Simulation summary

Experiment gives MgTe (P63mc) a volume of 32.42 Å³/atom (diffraction). Within r²SCAN+rVV10, MgTe [R-3m] is found to have a cell volume per atom of 33.1 Å³/atom. ordered Mg<sub>0.25</sub>Zn<sub>0.75</sub>S<sub>0.25</sub>Te<sub>0.5</sub>Se<sub>0.25</sub> [Pmm2] was studied in r²SCAN, where its cell volume per atom equals 25.7 Å³/atom. Within r²SCAN, TiW<sub>2</sub>Ta<sub>2</sub> [I4mm] is found to have a cell volume per atom of 16.8 Å³/atom. TiSc<sub>2</sub>Mg [P4/mmm] was studied in MACE-MPA-0 (machine-learned potential) (remark: doubtful: it relaxed to a cell whose proportions differ from the given one's by over 8%), where its cell volume per atom equals 22.0 Å³/atom. Within r²SCAN, BaKP [F-43m] is found to have a cell volume per atom of 37.1 Å³/atom. Si<sub>3</sub>CGe<sub>2</sub> [I-4m2] was studied in GFN1-xTB (tight binding), where its cell volume per atom equals 18.3 Å³/atom. Al<sub>2</sub>Hf<sub>3</sub>B<sub>4</sub> [R32] was studied in OFR2, where its cell volume per atom equals 12.3 Å³/atom. Experimentally, MgAl2S4 (Pnma) has a volume of 19.10 Å³/atom (diffraction). magnesium thioaluminate (MgAl<sub>2</sub>S<sub>4</sub>) [R-3m] was studied in vdW-DF3-opt2, where its cell volume per atom equals 20.6 Å³/atom. NaLiS [P4/nmm] was studied in LDA, where its cell volume per atom equals 16.5 Å³/atom. YLaSi2 [Pmc21] was studied in SOGGA, where its cell volume per atom equals 22.8 Å³/atom. Within optB88-vdW, NaSrN [Cmcm] is found to have a cell volume per atom of 18.2 Å³/atom. Within PET-OMAD-S (machine-learned potential), ordered InP<sub>0.5</sub>As<sub>0.25</sub>Sb<sub>0.25</sub> [P3m1] is found to have a cell volume per atom of 28.2 Å³/atom.